DFT results

BrGe2P, sheet, uniaxial strain ε_xx = -1.2%, x ∥ shortest lattice vector by LDA → valence band maximum below the vacuum level 5.75 eV
MoSe4Sn [P-6m2, No. 187], same cell size and shape as MoReSe4 by LDA → electronic density of states near the Fermi level (within about 0.2 eV) 0.355 states/eV per atom
O5Ta2 [Cmmm, No. 65] by LDA → calculated E_g (direct) 2.734 eV; vs experimental value: O5Ta2 (Amm2): band gap = 4.0 eV (powder, diffuse reflectance)
Fe2NiRu [P2/m, No. 10] by SevenNet-l3i5 (machine-learned potential) → G_VRH 61.90 GPa, Hill Young's modulus E_H 171.1 GPa, Hill-averaged Poisson ratio 0.382, longitudinal wave speed c_L in a polycrystal 5.886 km s⁻¹, aggregate shear-wave velocity V_S 2.569 km s⁻¹, Debye temperature from elastic constants 377.1 K
ordered Ge0.5Si0.5O2 [P2, No. 3] by BLYP (remark: doubtful: it includes the strain energy of another functional's geometry) → E_f -2.18 eV/atom
ordered WSe1.5S0.5, sheet, uniaxial strain ε_xx = +3%, x ∥ shortest lattice vector by PBE → calculated E_g (direct) 1.446 eV
CuFPSn [P4/mmm, No. 123] by r²SCAN → mean atomic volume 17.1 Å³/atom
O4SiTi [P2, No. 3], biaxially strained by -0.5% in the (001) plane by PBEsol (remark: doubtful) → electron effective mass m* 5.14 mₑ
CO4Sn [Cc, No. 9] by LAK (remark: doubtful) → harmonic mean of the directional hole effective masses 5.438 mₑ
CdIn2Te4 [I-4, No. 82], same cell size and shape as CdGa2Te4 by LDA (remark: doubtful) → static dielectric constant 14.9
Cu7LiO4 [P2/m, No. 10] by PBEsol → mean atomic volume 12.5 Å³/atom
Cr3MnO16P4 [Pm, No. 6] by PBE+U → E_f -2.53 eV/atom
Ag11CuSn4 [Pm, No. 6] by PBE (remark: doubtful: the k-mesh, or the interpolation on it, may be too coarse) → electronic density of states near the Fermi level (within about 0.4 eV) 0.271 states/eV per atom
ZrHfGe2Si2 [C2] by PW91 → electronic density of states near the Fermi level (within about 0.2 eV) 0.313 states/eV per atom
Cd3S2Se [I4/mmm, No. 139] by PBE → E_f -0.48 eV/atom
Al4In2N5Sb [P3m1, No. 156], biaxially strained by +1% in the (0001) plane by rev-vdW-DF2 → ε_zz (z normal to the (0001) plane) -0.392 %